Compound	Symmetry	System	Functional	Result	lab value
CuAg2C3N3Se2S	Cm	-	r2SCAN meta-GGA	cell volume per atom 22.2 Å^3/atom	-
BaAuSi2P3	P2_1/m	-	HSE06 hybrid DFT	unit-cell parameter a 4.725 angstrom; lattice constant b 10.44 angstrom; cell parameter along the c axis 6.990 angstrom; density 4.875 g/cm^3; mean nearest-neighbor separation 2.432 angstrom; conventional unit cell angle β 107.2 degrees	-
ScPdGe (scandium palladium germanide)	P-62m	-	HSE06 hybrid DFT	D(E) averaged from about 0.2 eV below to about 0.2 eV above E_F 0.435 states/eV per atom	-
rhombohedral WS2	-	[1-100] axis strained uniaxially by -1.2%	rev-vdW-DF2	cell volume per atom 17.8 Å^3/atom	unstrained WS2 (R3m): volume 17.74 Å³/atom (diffraction)